At the AM05 level, Ba3SiO5 (P-43m) (remark: doubtful) shows a hole effective mass (harmonic mean over directions) of 0.946 m₀.

At the HISS level, In4PAsSb2 (Amm2) shows a CBM effective mass of 0.04 m₀.

According to r2SCAN+D3(BJ), AuGaSSe (R3m) has an electronic DOS in a window of about ±0.2 eV centered on the Fermi energy of 0.433 states/eV per atom.

According to DFT (r2SCAN), MgHgGe2As4 (I-4) has a volume of 25.0 Å^3/atom.

According to DFT (LDA), SrCaSn (F-43m) has a CBM effective mass of 0.46 m₀.

At the RS-DDH level, Ba2HfO4 (I4/mmm) (same cell size and shape as Ba2GeO4) shows a theoretical energy band gap of 5.39 eV.

At the hybrid DFT (HSE06) level, PdSn2 (Fm-3m) (-3% [001] uniaxial strain) shows a theoretical energy band gap of 0.00 eV. Experimentally, unstrained PdSn2 (I41/acd) has a band gap of 0 eV (a metal, no gap).

At the DFT-PBEsol level, Y2PtCu (Fm-3m) (same cell size and shape as Y2PtAg) shows a theoretical energy band gap of 0.00 eV.

According to r2SCAN+SOC, Hf4SiC2As (P-6m2) has a volume of 15.6 Å^3/atom.

At the MN12-SX level, Ir2PdGa3 (P4/mmm) ([100]–[001] shear strain: +4.5%) shows a theoretical energy band gap of 0.00 eV.

According to PET-OMAD-S (machine-learned potential), SbInTe2 (R-3m) has a C44 of 33.93 GPa, a Hill-averaged Poisson ratio of 0.280, a longitudinal wave speed c_L in a polycrystal of 2.929 km/s, a polycrystalline transverse sound velocity of 1.620 km/s and a Debye temperature from elastic wave velocities of 171.9 K.

At the PET-OMAD-S (machine-learned potential) level, Lu6In2O (Fm-3m) shows a longitudinal wave speed c_L in a polycrystal of 3.269 km/s, a polycrystalline transverse sound velocity of 1.749 km/s and a Debye temperature from elastic wave velocities of 206.4 K.

According to HSE12s, Cd3AsClI2 (Pm) has a CBM effective mass of 0.19 m₀.

According to DFT-PBEsol, wurtzite MgTe (ε_biax = -0.75% in the (0001) plane) has a theoretical energy band gap of 2.40 eV. When unstrained MgTe (β, wurtzite, P63mc) is measured, the band gap is 3.49 eV (direct).

At the DFT-PBEsol level, NdNi4Ag (F-43m) (remark: doubtful) shows a calculated density of 9.776 g cm⁻³, an average distance from each atom to its closest neighbor of 2.576 Å, a unit-cell edge length a of 6.916 Å and an average distance from the Ag site to its 16 nearest neighbors of 2.898 Å.

At the MACE-MPA-0 (machine-learned potential) level, TiVC2 (R-3m) (remark: without LO-TO splitting) shows a highest optical phonon frequency at Γ of 707 cm⁻¹.

According to CHGNet 0.3.0 (machine-learned potential), Rb2VCl3F (Immm) (+1.6% [001] uniaxial strain) (remark: not the ground state; without LO-TO splitting) has a highest optical phonon frequency at Γ of 322 cm⁻¹.

At the HISS level, LiCu3TiSe4 (P-43m) shows a lowest zone-center optical phonon frequency (negative if imaginary) of 66.83 cm⁻¹.

According to hybrid DFT (HSE06), Cu3ScS4 (Cmmm) has a lowest zone-center optical phonon frequency (negative if imaginary) of -202.5 cm⁻¹.

According to hybrid DFT (HSE06), Ti2Cr (Cmcm) (remark: doubtful: the cell is unstable against strain in DFT) has a compression modulus of 143 GPa.

According to MS1, Ti2RuZn (P4/mmm) (-1% [001] uniaxial strain) has an electronic DOS in a window of about ±0.2 eV centered on the Fermi energy of 0.380 states/eV per atom, a mean magnitude of the group velocity on the Fermi surface of 3.243 10⁵ m/s, an elastic strain energy of 0.695 meV/atom and a uniaxial stress (tension positive) of -1.245 GPa.

At the HSE06+D3(BJ) level, Ti2MoS4Se2 (P-6m2) shows a heat of formation of -1.19 eV per atom.

At the HISS level, ZrTaSn (P4/nmm) shows an electronic DOS in a window of about ±0.2 eV centered on the Fermi energy of 0.349 states/eV per atom.

According to DFT (r2SCAN), In5P3As2 (I-4m2) has a heat of formation of -0.38 eV per atom.